M-fergusonite NbTbO4 by r²SCAN, at 300 K with vibrations → mean atomic volume at T = 300 K (r²SCAN, lattice vibrations included) 12.56 Å³/atom; vs measured: volume 12.99 Å³/atom (296 K, diffraction)
LiC6 in P6/mmm by r²SCAN+rVV10, at 300 K with vibrations → mean atomic volume at T = 300 K (r²SCAN, lattice vibrations included) 8.51 Å³/atom